Computed values

r2SCAN+D3(BJ) predicts that MoReS2Te2 [Cm] has a mean distance from Mo to its 6 nearest neighbours of 2.502 Å.
r²SCAN predicts that the (100) facet of MgLaNO [Pca21, No. 29] (thickness t = 14.2 Å) has a surface energy of 0.88 J/m2.
HSE06 gives MnSn2O2Cl2 [C2/m, No. 12] (remark: not the ground state) a net moment of 0.71 μB/atom.
HSE06 predicts that a neutral gallium-site vacancy (V_{Ga}) (next to 2 Ga) in La3Ga3Ge [Imm2, No. 44] (supercell size: 35 atoms, reference: pure elements) (remark: doubtful: it includes the strain energy of another functional's geometry) has a defect formation energy of 2.45 eV.
HSE06 predicts that Zn substituting for Cu in Ag3Cu [P-6m2] (1 in 9) has a substitution energy of -0.42 eV.
r²SCAN gives PtPd3 [I4/mmm] a volume of 15.0 Å³/atom.
HSE06 gives ThPbI5Br [Cc] a theoretical widest gap near the Fermi level of 3.164 eV and a theoretical gap between filled and empty levels of 3.164 eV.
PET-OMat-S (machine-learned potential) gives Mn substituting for Rh in KRhTe2 [R-3m] (1 in 7) a substitution energy of 0.59 eV.
MGGAC gives BaSrPbF6 [Imm2, No. 44] a mean electron mass of 0.89 m_e.
HSE06 predicts that the (110) facet of KO [Cmce, No. 64] (thickness t = 9.6 Å) has a mean distance to the nearest neighbour of 2.037 Å, a distance between the film's outermost nuclei of 8.146 Å and a shortest distance between two atoms of 1.484 Å.
HSE06 predicts that the (010) facet of CsNa2H2F [Immm, No. 71] (thickness t = 6.9 Å) has a theoretical band gap of 4.05 eV.
HSE03 gives a neutral selenium-site vacancy (V_{Se}) in Rb2Ag2ZrSe2Te2 [C2, No. 5] (supercell of 36 atoms) a theoretical widest gap near the Fermi level of 1.999 eV and a theoretical gap between filled and empty levels of 1.999 eV.
rMS-RPBEl gives Zn substituting for Cu in SrAuCuSi2 [I-4m2] (1 in 5) a density of states within about 0.4 eV of the Fermi level of 0.296 states/eV per atom.
As measured, ZnSe (F-43m) has a shear modulus of 29.1 GPa, a Young's modulus of 67 GPa (polycrystal, standard CVD), a longitudinal speed of sound of 4.37 km/s, a transverse speed of sound of 2.46 km/s and a Debye temperature of 278.5 K (from elastic constants, ultrasonic elastic constants at low temperature). As measured, ZnSe (sphalerite, F-43m) has a Poisson's ratio of 0.28 (CVD material). vdW-DF2 predicts that ZnSe [Cmc21, No. 36] has a shear modulus (Hill average) of 22.85 GPa, a Young's modulus (Hill average) of 58.83 GPa, a Poisson's ratio (Hill average) of 0.287, a longitudinal speed of sound in a polycrystal of 4.047 km/s, a transverse speed of sound in a polycrystal of 2.212 km/s and an elastic Debye temperature of 249.0 K.
r²SCAN gives the (110) facet of WNi2Cu [P4/mmm, No. 123] (thickness t = 3.8 Å) a mean distance to the nearest neighbour of 2.420 Å, a distance between the film's outermost nuclei of 1.836 Å and a shortest distance between two atoms of 2.405 Å.
SCAN gives a neutral interstitial boron atom (B_{i}) in HfTiMo2N2 [Pm, No. 6] (supercell size: 24 atoms, reference: pure elements) (remark: doubtful: it includes the strain energy of another functional's geometry) a defect formation energy of 0.59 eV.